hexagonal-diamond Ge (space group P63/mmc) by GGA-PBEsol => average volume per atom 22.8 A^3/atom; vs experimental value: Ge (Fd-3m): volume 22.64 Å³/atom (298 K, diffraction)
AlWSe4 (space group #12) by optB88-vdW (remark: doubtful: it includes the strain energy of another functional's geometry) => enthalpy of formation -0.48 eV/atom